Experiment gives unstrained BaTiO3 (Pm-3m) a volume of 12.86 Å³/atom (diffraction). rigid-ion Morse (force field) gives cubic BaTiO3 (-2% biaxial strain in the (001) plane) an average volume per atom of 13 A^3/atom.
Experiment gives LiI (Fm-3m) a volume of 27.00 Å³/atom (diffraction). r2SCAN+rVV10 gives LiI [Fm-3m] an average volume per atom of 27 A^3/atom.
MACE-MPA-0 (machine-learned potential) predicts that monoclinic Co1 Ge2 Si2 Zr1 [C2] has an average volume per atom of 16 A^3/atom.
r²SCAN predicts that cubic Hf1 O6 Pb1 Sr2 [Fm-3m] has an average volume per atom of 14 A^3/atom.
rev-vdW-DF2 gives hexagonal B1 In1 N2 [P-6m2] an average volume per atom of 12 A^3/atom.
In the lab, PdSe (P42/mbc) shows a volume of 19.50 Å³/atom (153 K, diffraction). r²SCAN predicts that PdSe [F-43m] has an average volume per atom of 23 A^3/atom.
GFN1-xTB (tight binding) predicts that monoclinic Mg1 Pb4 Se3 Te2 [Cm] has an average volume per atom of 26 A^3/atom.
GGA-PBE predicts that tetragonal ordered Ni3Ge0.5Si0.5 [P4/mmm] (-2% uniaxial strain along [001]) has an average volume per atom of 11 A^3/atom.
Measurements on Al1 Cu1 (C2/m) find a volume of 14.03 Å³/atom (diffraction). GGA-PBEsol gives hexagonal Al1 Cu1 [P-6m2] an average volume per atom of 13 A^3/atom.
GGA-PBEsol gives monoclinic Bi2 Ge2 Te5 [Cm] (-1.6% biaxial strain in the (001) plane) an average volume per atom of 31 A^3/atom.
SevenNet-l3i5 (machine-learned potential) gives stannite Cu2CdSnS4 [I-42m] (+2.4% biaxial strain in the (001) plane) an average volume per atom of 22 A^3/atom.
r²SCAN gives Hf3SnO8 [P-1] an average volume per atom of 14 A^3/atom.
PET-OMAD-S (machine-learned potential) predicts that hexagonal Ag1 O3 Sc1 [P6_3cm] (at 8 GPa) has an average volume per atom of 12 A^3/atom.
GGA-PBE gives Zn4SnS6 [Cc] an average volume per atom of 23 A^3/atom.
GGA-PBE gives orthorhombic O6 Pb2 Ti1 Zr1 [Pmm2] an average volume per atom of 14 A^3/atom.
GGA-PBEsol predicts that tetragonal C1 Hf4 N2 [I4/mmm] has an average volume per atom of 13 A^3/atom.
PBE+D3(BJ) predicts that Mg3H4Se5 [P-3m1] (at 4 GPa) has an average volume per atom of 16 A^3/atom.
PET-OMAD-S (machine-learned potential) gives CuAlTe2 [R-3m] an average volume per atom of 22 A^3/atom.
GGA-PBEsol predicts that CrBi2SnO6 [R3] has an average volume per atom of 13 A^3/atom.
PET-OMat-S (machine-learned potential) predicts that trigonal B1 In1 P6 Sc4 [P3m1] has an average volume per atom of 23 A^3/atom.
GGA-PBE gives cubic ordered Mg0.75Cd0.25S [P-43m] an average volume per atom of 24 A^3/atom.
GGA-PBEsol gives trigonal Al1 Ga1 In2 N4 [P3m1] an average volume per atom of 13 A^3/atom.
Experiment gives Pt (Fm-3m) a volume of 15.08 Å³/atom (diffraction). GGA-PBEsol gives Pt an average volume per atom of 15 A^3/atom.
PET-MAD-S 1.6 (machine-learned potential) predicts that trigonal C4 Ge2 Si3 Sn3 [P3m1] (at 20 GPa) has an average volume per atom of 14 A^3/atom.